## CdZn4Se5 (R3m)
GW (G₀W₀@r2SCAN) results
calculated E_g (direct): 2.16 eV
quasiparticle residue at the top of the valence band: 0.78
quasiparticle weight at the conduction band minimum: 0.81
calculated band gap in the presence of spin-orbit coupling: 2.04 eV
calculated lowest direct energy gap with spin–orbit effects: 2.04 eV
expt.: Cd0.2Zn0.8Se (alloy, zincblende, F-43m): band gap = 2.37 eV (film, 300 K, spectroscopic ellipsometry)

## RbGeIBr2 (P21/m)
DFT-HSE06 results
calculated E_g (direct): 3.44 eV
calculated band gap in the presence of spin-orbit coupling: 3.24 eV
calculated lowest direct energy gap with spin–orbit effects: 3.33 eV

## La2Hf2O5Te2 (I4/mmm, #139)
DFT-HSE06 results
calculated E_g (direct): 2.04 eV
calculated band gap in the presence of spin-orbit coupling: 1.73 eV
calculated lowest direct energy gap with spin–orbit effects: 1.73 eV

## Li2UTi2S6 (C2/m, #12)
DFT-HSE06 results
calculated E_g (direct): 1.04 eV

## FrUSe2 (P63/mmc, #194)
DFT-HSE06 results
calculated E_g (direct): 0.60 eV

## DyZnPO (R-3m, #166)
DFT-r2SCAN results
remark: 4f levels left out
calculated E_g (direct): 1.58 eV

## Li6HfZr2N6 (P-31m, #162)
DFT-HSE06 results
calculated E_g (direct): 3.44 eV
calculated band gap in the presence of spin-orbit coupling: 2.78 eV
calculated lowest direct energy gap with spin–orbit effects: 3.44 eV

## LiGdSe2 (R-3m, #166)
DFT-HSE06 results
calculated E_g (direct): 2.35 eV

## K2TeClF5 (P21/c, #14)
DFT-r2SCAN results
calculated E_g (direct): 5.25 eV
calculated band gap in the presence of spin-orbit coupling: 5.09 eV

## Rb2KPuCl6 (P21/c, #14)
DFT-HSE06 results
calculated E_g (direct): 3.76 eV

## CsVO(SO4)2 (P21/c, #14)
DFT-r2SCAN results
calculated E_g (direct): 2.08 eV

## C4H6CdN8S2 (P21/c, #14)
DFT-HSE06 results
calculated E_g (direct): 4.32 eV
calculated band gap in the presence of spin-orbit coupling: 4.26 eV

## Sr3PbTe4 (Pmmm, #47)
DFT-HSE06 results
calculated E_g (direct): 2.18 eV
calculated band gap in the presence of spin-orbit coupling: 1.79 eV
calculated lowest direct energy gap with spin–orbit effects: 1.81 eV

## Ba4MnTaO8 (Cmmm, #65)
GW (G₀W₀@r2SCAN) results
calculated E_g (direct): 2.62 eV
calculated band gap in the presence of spin-orbit coupling: 2.17 eV
quasiparticle residue at the top of the valence band: 0.72
quasiparticle weight at the conduction band minimum: 0.71

## Ba3NiRu2O9 (P-3m1, #164)
DFT-HSE06 results
calculated E_g (direct): 2.47 eV

## Ho2Be2SiO7 (P-421m)
DFT-HSE06 results
remark: 4f levels left out
calculated E_g (direct): 6.92 eV

## NaCeP2Se6 (P21/c, #14)
DFT-HSE06 results
calculated E_g (direct): 2.91 eV

## C10H8Br2Cl2CuN2 (P21/c, #14)
r2SCAN+rVV10 results
calculated E_g (direct): 1.29 eV

## In4SnSe7 (Pmn21)
DFT-HSE06 results
calculated E_g (direct): 2.34 eV
calculated band gap in the presence of spin-orbit coupling: 2.26 eV
calculated lowest direct energy gap with spin–orbit effects: 2.26 eV

## M-type lutetium tantalate
DFT-HSE06 results
calculated E_g (direct): 5.90 eV
calculated band gap in the presence of spin-orbit coupling: 5.74 eV
calculated lowest direct energy gap with spin–orbit effects: 5.88 eV

## Rb2NaInP2 (Ibam, #72)
r2SCAN+rVV10 results
calculated E_g (direct): 1.55 eV

## Fr4O5At (I4, #79)
DFT-HSE06 results
calculated E_g (direct): 1.61 eV
calculated band gap in the presence of spin-orbit coupling: 1.59 eV

## CsNiPaSe3 (P21/m)
DFT-HSE06 results
calculated E_g (direct): 1.25 eV

## PbPd2Pa2S6 (P-1, #2)
DFT-HSE06 results
calculated E_g (direct): 1.66 eV
calculated band gap in the presence of spin-orbit coupling: 1.43 eV
calculated lowest direct energy gap with spin–orbit effects: 1.50 eV

## Sr7Pd4O15 (Pc)
DFT-HSE06 results
calculated E_g (direct): 2.70 eV
calculated band gap in the presence of spin-orbit coupling: 2.64 eV

## KAg2CuTe2 (C2/m, #12)
r2SCAN+rVV10 results
calculated E_g (direct): 0.53 eV
calculated band gap in the presence of spin-orbit coupling: 0.39 eV

## CsCl2F (P4/mmm, #123)
DFT-HSE06 results
calculated E_g (direct): 4.15 eV
calculated band gap in the presence of spin-orbit coupling: 4.09 eV

## C4H4BrN2O3Rb (P21/c, #14)
DFT-HSE06 results
calculated E_g (direct): 4.41 eV
calculated band gap in the presence of spin-orbit coupling: 4.33 eV

## potassium chlorite (Cmcm, #63)
DFT-HSE06 results
calculated E_g (direct): 4.73 eV
calculated band gap in the presence of spin-orbit coupling: 3.97 eV

## C14H14CoN2O8 (P-1, #2)
DFT-HSE06 results
calculated E_g (direct): 2.54 eV

## CaCd4O5 (I4/m, #87)
DFT-r2SCAN results
calculated E_g (direct): 1.74 eV

## BaIr4S8 (C2/m)
DFT-HSE06 results
calculated E_g (direct): 1.78 eV
calculated band gap in the presence of spin-orbit coupling: 1.61 eV
calculated lowest direct energy gap with spin–orbit effects: 1.69 eV